{"compound": "zincblende zinc(II) sulfide", "method": "Stillinger-Weber (force field)", "volume [Å³/atom]": 19.7, "observed": "volume = 19.78 Å³/atom (diffraction)"}
{"compound": "rhombohedral ordered Ga0.5Al1.5O3", "space_group": "R3", "system": "-2.4% biaxial strain parallel to (0001)", "method": "SevenNet-l3i5 (machine-learned potential)", "volume [Å³/atom]": 8.7}